DFT results

| compound | space group | system | observed | functional | remark | calculated direct band gap [eV] |
|---|---|---|---|---|---|---|
| ScInN2 | R-3m | +1% biaxial strain in the (0001) plane | - | GW (G0W0 from PBE) | - | 2.807 |
| RbBr | Fm-3m | same cell size and shape as KBr | unstrained RbBr (rocksalt, Fm-3m): band gap 7.4 eV | GLLB-SC | - | 8.609 |
| Al2PAs | P-4m2 | strained +4.5% in shear between [100] and [001] | - | DFT-PBEsol | - | 1.213 |
| Mg4ZrSnO8 | P2/m | ε_biax = +4.5% in the (001) plane, all other strains zero | - | HSE06@PBE | - | 4.512 |
| Sr2HfZrS2O4 | I4/m | - | - | HSE06@PBE | - | 4.069 |
| wurtzite CuCl | P63mc | - | CuCl (F-43m): band gap 3.42 eV (single crystal, direct) | GW (G0W0 from PBE) | - | 1.500 |
| GaAl2P2As | Imm2 | - | - | DFT-PBEsol | - | 1.516 |
| Si2N2O | Cmc21 | (010) biaxial strain, ε = -1.5% | - | DFT-r2SCAN | - | 5.822 |
| AgI-IV | - | ε_biax = +3% in the (001) plane, all other strains zero | unstrained AgI (wurtzite, P63mc): band gap 2.8 eV (300 K) | PBE+D3 | - | 1.444 |
| BaCaZrTiO6 | F-43m | - | - | DFT-r2SCAN | - | 2.816 |
| H4AsF | P63mc | - | - | PBE0 | - | 6.731 |
| Zr3TiO8 | I-42m | same cell size and shape as HfZr3O8 | - | DFT-PBE | - | 3.389 |
| Mg3As2 | Pn-3m | +0.8% biaxial strain in the (001) plane | unstrained Mg3As2 (cubic, Ia-3): band gap 2.6 eV | DFT-r2SCAN | - | 1.275 |
| YCl3 | Pm-3m | - | - | DFT-HSE06 | - | 5.854 |
| TiSiC2 | P3m1 | (0001) biaxial strain, ε = -1% | - | DFT-PBE | - | 1.065 |
| Sn4Ge9Si3 | Cm | - | - | DFT-HSE06 | - | 0.199 |
| Sr2ZrTiO6 | Pmm2 | - | - | DFT-HSE06 | - | 4.484 |
| In3GaTe4 | I-42m | - | - | DFT-r2SCAN | - | 0.196 |
| α-BeSO4 | - | -3% [110] uniaxial strain | - | HSE06+D3(BJ) | - | 9.289 |
| MgSnO3 | R32 | at p = 5 GPa | - | r²SCAN+D3(BJ)-ATM+SOC | - | 3.389 |
| La2Ti2O7 pyrochlore | - | - | La2Ti2O7 (monoclinic perovskite, P21): band gap 3.8 eV | DFT-HSE06 | - | 4.319 |
| Bi2Te2Se | - | free-standing 2D crystal | - | HSE06@PBE | - | 1.785 |
| Li4Y3GaSe8 | R3m | - | - | HSE06@PBE | - | 1.505 |
| ScAlO3 perovskite | Pnma | +1.5% biaxial strain in the (010) plane | - | DFT-PBEsol | - | 4.585 |
| Y2O3 | R-3c | +0.75% biaxial strain in the (0001) plane | unstrained Y2O3 (Ia-3): band gap 5.6 eV (approximate value) | HSE06@PBE | - | 6.044 |
| MgSnPbBr6 | P312 | at p = 4 GPa | - | DFT (LDA) | - | 1.723 |
| Mg3Cd3Zn2S8 | C2/m | - | - | GLLB-SC | - | 2.035 |
| WMo2S4TeSe | - | free-standing 2D crystal, biaxial in-plane strain ε = +3% | - | PBE0@PBE | - | 2.516 |
| In5GaAs6 | Cm | (001) biaxial strain, ε = +2.4% | - | DFT-HSE06 | doubtful: the gap is so narrow that the bands may be crossed or inverted | 0.168 |
| Zr2TiGeO8 | Cm | (100) biaxial strain, ε = +2% | - | PBE0 | - | 5.807 |
| GaAl2N3 | P3m1 | (11-20) biaxial strain, ε = -1% | GaAl2N3 (alloy, P63mc): band gap 4.87 eV (film, optical transmittance and reflectance) | DFT-PBE | - | 3.071 |
| AlBN2 | P3m1 | - | - | DFT (LDA) | - | 1.692 |